Simulation summary

PBEsol predicts that the calcium zinc nitride Ca2ZnN2 [I4/mmm] has a lowest optical-branch frequency at the BZ center (negative for an imaginary mode) of 163.1 cm^-1.
r2SCAN gives BaMn2P2O8 [P-3] a net magnetic moment μ of 0.00 μB/atom.
LDA gives FeCo3 [Cmmm] (-2.4% biaxial strain in the (001) plane) a net magnetic moment μ of 0.03 μB/atom.
PBE predicts that the scandium aluminum nitride Sc2AlN3 [I4/mmm] has a calculated min. direct gap of 0.440 eV.
PBE predicts that the manganese cobalt tin oxide MnCoSn2O6 [R3] (remark: not the ground state; doubtful) has a mean density of states in a window of roughly ±0.2 eV centred on EF of 0.126 states/eV per atom and a spin polarization around the Fermi energy of 43.14 %.
PBE gives the ruthenium cobalt nickel silicide RuCoNiSi6 [P3m1] (uniaxially strained by +2% along [11-20]) a unit-cell parameter a of 3.852 Å, a unit-cell parameter c of 9.569 Å, a volumetric mass density of 5.155 g/cc, an average nearest-neighbor distance of 2.336 Å, a minimum first-shell distance around Ru of 2.401 Å and a distance from ruthenium to the furthest atom in its first coordination sphere of 2.507 Å.
Measurements on unstrained CuAlCr4S8 (F-43m) find an ordered moment of 2.2 μB (for Cr, 2 K, powder neutron diffraction). PBEsol predicts that the copper aluminum chromium sulfide CuAlCr4S8 [F-43m] ((111) biaxial strain, ε∥ = +2%, ε⊥ = 0) has a highest spin moment of any atom of 2.882 Bohr magnetons, a strain energy per atom of 8.931 meV per atom and an average in-plane normal stress (+ tensile, − compressive) of 4.322 GPa.
r²SCAN+rVV10 predicts that PAsO4 [Pnma] (-0.8% biaxial strain in the (001) plane) (remark: doubtful) has an electron effective mass of 1.20 m_0.
HSE06 gives SrCd2As2 [P-3m1] a calculated min. direct gap of 1.010 eV.
PBE predicts that K3SbTe4 [R3m] (at the lattice parameters of K3SbSe4) has an average nearest-neighbor distance of 2.981 Å and an average distance from the Te site to its first coordination shell of 2.767 Å.
PET-MAD-S 1.6 (machine-learned potential) predicts that InAlAsBi [Pmm2] has a B0 of 50 GPa.
r2SCAN gives ordered W0.25Mo0.75N [Fdd2] a mean density of states in a window of roughly ±0.4 eV centred on EF of 0.397 states/eV per atom and a total energy with respect to the C2/m-ordered phase of -2.186 meV per atom.
PBEsol predicts that ordered Mg0.5Hg0.5S [R3m] has a B0 of 59 GPa.
rev-vdW-DF2 predicts that the tungsten tin sulfide WSnS4 [P-6m2] has a mean atomic volume of 20.3 Å^3/atom.
PBE gives the lanthanum yttrium silicide La2Y2Si3 [P-6m2] (1.5 GPa) a mean density of states in a window of roughly ±0.2 eV centred on EF of 1.026 states/eV per atom.
revTPSS predicts that SnSi5 [Imm2] (at 0.5 GPa) (remark: doubtful: the gap is so narrow that the bands may be inverted) has a harmonic mean of the directional hole effective masses of 0.200 m_0.